DFT results

Crystal	Symmetry	System	Theory	Calculated VBM–CBM gap [eV]	measured
fluorite-type LuH2	Fm-3m	(111) surface, 14.5 Å film	GGA-PBE	0.00	bulk LuH2 (Fm-3m): band gap = 0 eV (a metal, no gap)